Simulation summary

When cubic Co7W (Fm-3m, no. 225) ((001) in-plane biaxial strain of +2%) is calculated with r2SCAN, the average volume per atom is 11 Å3/atom. We ran r2SCAN+D3(BJ) on monoclinic C6H15N3O7 (P21, no. 4) and found that its average volume per atom is 8 Å3/atom. In experiments on it, the volume is 8.63 Å³/atom (98 K, diffraction).